* c-BN(1 1 0) surface, 6.4 Å thick film: HSE06@PBE calculated lowest direct bandgap 4.048 eV; vs measured: BN (hexagonal layered, P63/mmc): smallest direct gap 6.36 eV (film, 300 K, photocurrent excitation spectroscopy)
* rhombohedral Ca2PI(11-20) surface (R-3m), 17.2 Å thick film: PBE0@PBE calculated lowest direct bandgap 3.006 eV
* rhombohedral ordered Mg0.5Cd0.5Se(11-20) surface (R3m), 10.8 Å thick film: HSE06@PBE calculated lowest direct bandgap 2.668 eV
* monoclinic Hf2TiS6 (C2/m), two-dimensional structure, 2L: DFT-HSE06 calculated lowest direct bandgap 1.441 eV